| Formula | Space group | Case | Theory | Remark | Result | measured |
|---|---|---|---|---|---|---|
| C10H6Cl2N2O4 | P-1 | -1% biaxial strain in the (001) plane | rVV10 | - | volume 11.4 Å³ per atom | unstrained C10H6Cl2N2O4 (P-1): volume 11.90 Å³/atom (150 K, diffraction) |
| HfCr3C2N2 | R-3m, No. 166 | - | DFT-r2SCAN | not the ground state | net moment 0.93 μB per atom | - |
| La2RhIn4Ge2 | I4/mmm, No. 139 | - | DFT-PBEsol | - | bulk modulus 77 GPa | - |
| M'-lutetium tantalate | - | -1% equibiaxial strain in (100) | mBJ | - | calculated band gap 5.31 eV | - |
| Ir2Tl5 | C2/c | - | PET-OMat-S (machine-learned potential) | without LO-TO splitting | top optical phonon 143 cm⁻¹ | - |
| Pd3Au8 | C2/m, No. 12 | - | SevenNet-0 (machine-learned potential) | - | bulk modulus 143 GPa | - |
| La2NiAl4Ge2 | I4/mmm | +1.2% biaxial strain in the (100) plane | PET-OMat-S (machine-learned potential) | - | energy relative to the unstrained cell 2.692 meV/atom; mean in-plane stress, positive in tension 1.804 GPa | - |
| Hf3TiRh4Ge4 | Pm, No. 6 | - | PET-OMat-S (machine-learned potential) | - | lowest optical phonon at the zone centre (negative if imaginary) 66.31 cm⁻¹ | - |
| KAuTeSe2 | C2/c, No. 15 | - | DFT-PBEsol | - | volume 28.7 Å³ per atom | - |
| MgHg3S4 | R3m, No. 160 | +2% uniaxial deformation along [1-100] | MACE-MPA-0 (machine-learned potential) | - | volume 26.3 Å³ per atom | - |
| boron antimonide | P4_2/mnm, No. 136 | - | DFT-PBEsol | - | volume 18.9 Å³ per atom | - |
| carbon diselenide | P4_2/mnm, No. 136 | pressure: 3 GPa | HSE06+D3 | - | calculated band gap 2.20 eV | - |
| ZnAuSb | P6_3mc, No. 186 | +3% equibiaxial strain in (0001) | DFT-PBEsol | - | density of states within about 0.2 eV of the Fermi level 0.317 states/eV per atom; mean in-plane stress, positive in tension 1.184 GPa | - |
| WSn4C5 | P3m1, No. 156 | - | r2SCAN+SOC | - | density of states within about 0.2 eV of the Fermi level 0.212 states/eV per atom | - |
| CaAuGa | Pnma | +5.4% shear strain between [001] and [100] | MACE-MPA-0 (machine-learned potential) | - | energy relative to the unstrained cell 3.825 meV/atom; shear stress 1.044 GPa | - |
| wolframite-type NiMoO4 | P2/c | -0.8% uniaxial strain along [010] | DFT-PBEsol | - | largest spin moment on one atom 1.453 μB; energy relative to the unstrained cell 0.396 meV/atom; uniaxial stress, positive in tension -1.393 GPa | unstrained NiMoO4 (C2/m): ordered moment 1.62 μB (for Ni, 1.5 K, neutron powder diffraction) |
| KBaAs | F-43m, No. 216 | - | SOGGA | doubtful | hole mass (harmonic mean over directions) 1.129 m_e | - |
| Mg7Sn | P-6m2 | - | OFR2 | doubtful | density of states within about 0.2 eV of the Fermi level 0.476 states/eV per atom | - |
| ZnSn2HgSe4 | P2/m, No. 10 | - | DFT-PBEsol | - | mean distance from the Zn site to its 6 nearest neighbours 2.722 Å | - |
| HfTi3C4 | Pmmm, No. 47 | - | DFT-r2SCAN | - | energy of formation -0.19 eV per atom | - |
| molybdenum ditelluride | P2_1/m, No. 11 | pressure: 0.5 GPa | r2SCAN+D3(BJ) | - | volume 25.3 Å³ per atom | MoTe2 (P63/mmc) at ambient pressure: volume 24.96 Å³/atom (diffraction) |
| WMn2Al | P4/mmm | - | rMS-RPBEl | doubtful | spin polarisation near the Fermi level -82.00 % | - |
| CaGa | Pnma | - | MACE-MPA-0 (machine-learned potential) | - | bulk modulus 36 GPa | - |
| Ir2Ni2Cu2AlGa5 | I4mm, No. 107 | pressure: 4 GPa | DFT-PBEsol | - | volume 12.6 Å³ per atom | - |